{"compound": "LuRhCo", "space_group": "#74", "method": "PBEsol", "net magnetic moment [μB per atom]": 0.20}
{"compound": "FeCoPdNi", "space_group": "#47", "system": "lattice fixed to that of FePtPdNi", "method": "PBEsol", "net magnetic moment [μB per atom]": 1.44, "experimental value": "unstrained FeCoPdNi (alloy, Fm-3m): saturation moment per atom = 1.453 μB (50 K, isothermal magnetization)"}
{"compound": "CoNi2Cu", "space_group": "#10", "method": "optB88-vdW", "net magnetic moment [μB per atom]": 0.65}
{"compound": "rock-salt neodymium monoselenide", "method": "LDA (VWN)", "net magnetic moment [μB per atom]": 1.87}
{"compound": "HgMnS2", "space_group": "#8", "system": "lattice fixed to that of CdMnS2", "method": "PBEsol", "net magnetic moment [μB per atom]": 0.00}
{"compound": "CoSi", "space_group": "Pmmn", "method": "PBE", "net magnetic moment [μB per atom]": 0.20}
{"compound": "FeCoPd", "space_group": "Imm2", "method": "PBEsol", "net magnetic moment [μB per atom]": 1.59}
{"compound": "CsCl-type NiMn", "method": "PBE", "net magnetic moment [μB per atom]": 0.00}
{"compound": "CuZnO2", "space_group": "#156", "method": "LDA", "net magnetic moment [μB per atom]": 0.00}
{"compound": "Mn2Ni4InGa", "space_group": "#166", "system": "uniaxially strained by -2.4% along [1-100]", "method": "PBEsol", "net magnetic moment [μB per atom]": 1.01, "experimental value": "unstrained Mn2Ni4InGa (alloy, Fm-3m): saturation moment per atom = 1.034 μB (6 K, SQUID magnetometry)"}
{"compound": "VSnS2Se2", "space_group": "#156", "method": "PBEsol", "net magnetic moment [μB per atom]": 0.17}
{"compound": "VFeP2S6", "space_group": "#5", "system": "1 GPa", "method": "r²SCAN", "net magnetic moment [μB per atom]": 0.10}
{"compound": "MnRu3Pt2Pd2", "space_group": "#47", "method": "AM05", "remark": "not the ground state", "net magnetic moment [μB per atom]": 0.15}
{"compound": "τ-manganese aluminum", "space_group": "#123", "method": "PBEsol", "net magnetic moment [μB per atom]": 1.13}
{"compound": "LaBiFe2O6", "space_group": "#146", "system": "(0001)-plane biaxial strain: -1.6%", "method": "HSE06", "net magnetic moment [μB per atom]": 1.00}
{"compound": "Ni2MnHg", "space_group": "Fm-3m", "system": "on the lattice of Ni2MnIn", "method": "PBE", "net magnetic moment [μB per atom]": 1.14}